Computed values

| Crystal | Symmetry | System | Functional | Remark | Result | measured |
|---|---|---|---|---|---|---|
| tetragonal Mo₂Nb₂W | No. 139 | -1.5% uniaxial strain along [100] | PET-OMat-S (machine-learned potential) | - | strain energy per atom 3.560 meV/atom; uniaxial stress (+ tensile, − compressive) -4.562 GPa | - |
| monoclinic CN₅NbTa₄W | No. 6 | +2.25% uniaxial strain along [010] | TPSS | - | density of states N(E) averaged over approximately EF ± 0.4 eV 0.153 states/eV per atom | - |
| orthorhombic P₂O₃ (phosphorus(III) oxide) | No. 56 | - | PBE | - | atomic volume 15.3 Å³ per atom | P2O3 (P21/m): volume = 16.60 Å³/atom (diffraction) |
| corundum-type gallium sesquioxide | - | at 6 GPa | revPBE | - | atomic volume 10.1 Å³ per atom | Ga2O3 (C2/m) at ambient pressure: volume = 10.44 Å³/atom (273 K, diffraction) |
| GeMgO₄Sn₂ | - | nanosheet | PBE | doubtful | conduction band minimum below the vacuum level 2.10 eV | - |
| trigonal C₈Si₇Ti | No. 156 | - | LDA | - | static dielectric constant 12.7 | - |
| orthorhombic Cu₂GaInSe₄ | No. 40 | - | PBE | - | atomic volume 24.2 Å³ per atom | - |
| trigonal LaScTe₃ | No. 156 | - | LDA+SOC | - | calculated Eg 0.65 eV | - |
| monoclinic Ga₃In₅S₃Se₅ | No. 6 | +3% biaxial strain in the (001) plane, other dimensions held | PBE+D3 | - | strain energy per atom 13.78 meV/atom; ⟨σ∥⟩ (tension positive) 2.513 GPa | - |
| rhombohedral Al₂SSe | No. 160 | - | optB88-vdW | - | atomic volume 24.0 Å³ per atom | - |
| rhombohedral CrFeO₃ | No. 161 | - | LDA+U | - | highest spin moment of any atom 4.099 μB | - |
| cubic Ba₂O₆PbSn | No. 225 | - | PBEsol | - | density 7.786 g/cc; mean NN distance 2.248 angstrom; cell parameter a 8.407 angstrom; average distance from the Pb site to its 6 nearest neighbors 2.148 angstrom | - |
| orthorhombic Hf₂O₈TiZr | No. 35 | -1% uniaxial strain along [100] | PBE | doubtful | electron band mass 1.52 mₑ | - |
| BiSb₅Se₃Te₆ | - | nanosheet, +1.5% uniaxial strain along a shortest lattice vector | PBE0@PBE | - | calculated Eg 1.43 eV | - |
| tetragonal BiGeSbSe₄ | No. 119 | at 1.5 GPa | PET-OMat-S (machine-learned potential) | - | atomic volume 26.9 Å³ per atom | - |
| hexagonal Mg₇Ti | No. 187 | +1.5% biaxial strain in the (0001) plane | EAM (force field) | - | atomic volume 22.2 Å³ per atom | - |